Computed values

Rb2MgC2O6 in No. 166 by DFT-r2SCAN -> volume per atom 13.1 Å^3/atom
In3GaAl2N6 in No. 156, +1.2% (0001) biaxial strain by DD-r2SCANH -> calculated band gap 2.00 eV
LaCu2Ga3 in No. 191, -0.8% (10-10) biaxial strain by DFT-PBEsol -> N(E) within ~0.2 eV of EF 0.311 states/eV per atom, ΔE vs. the undeformed cell 1.205 meV per atom, ⟨σ∥⟩ (tension positive) -1.388 GPa
Pt5Mg in No. 123 by DFT-r2SCAN -> lowest ω_opt(Γ) (< 0 if imaginary) 47.12 cm^-1
SrCo2Sn2 in No. 139 by SevenNet-0 (machine-learned potential) (remark: doubtful: it relaxed to a cell whose proportions differ from the given one's by over 8%) -> volume per atom 21.4 Å^3/atom
zircon-type lutetium orthovanadate by EV93 -> average ε∞ 4.238, directionally averaged long-wavelength refractive index 2.059, optical anisotropy Δn (ne − no) 0.191
Ru3ZnGa2 in P4/mmm by DFT (LDA) -> N(E) within ~0.2 eV of EF 1.080 states/eV per atom
GaAl3P3Sb in No. 8 by r2SCAN+SOC -> ΔHf -0.50 eV atom⁻¹
CdPb3Te4 in No. 25 by DFT-HSE06 -> compression modulus 31 GPa
LaH2I in No. 166, sheared by +3% between the [11-20] and [1-100] axes by HSE06+D3(BJ) -> lowest ω_opt(Γ) (< 0 if imaginary) 38.70 cm^-1
Cu3AuF8 in No. 12 by r2SCAN+D3(BJ) (remark: not the ground state) -> calculated density 6.029 g/cc, avg. NN distance rNN 1.910 Å, a 11.06 Å, unit-cell parameter b 5.310 Å, length of lattice vector c 5.825 Å, ∠(a, c) of the conventional cell 119.7 deg
skippenite (Bi2Se2Te) in No. 166, 6 GPa by HSE06+D3(BJ) -> calculated band gap 0.89 eV; vs measured: Bi2Se2Te (alloy, R-3m) at ambient pressure: band gap 0.25 eV (ARPES at 10-80 K)
mercury tungstate (HgWO4) in No. 88 by DFT-HSE06 -> ΔHf -1.47 eV atom⁻¹; vs measured: HgWO4 (C2/c): formation enthalpy -937 kJ/mol (298 K)
mercury selenide (HgSe) in No. 160 by DFT-r2SCAN -> calculated band gap 0.00 eV; vs measured: HgSe (F-43m): band gap 0.0 eV (zero-gap material)
NbHgI4 in C2/m by HSE06+D3(BJ) -> lowest ω_opt(Γ) (< 0 if imaginary) 29.92 cm^-1
CdZn3O4 in R-3m by PET-OMat-S (machine-learned potential) (remark: without LO-TO splitting) -> highest optical phonon frequency at Γ 479 cm^-1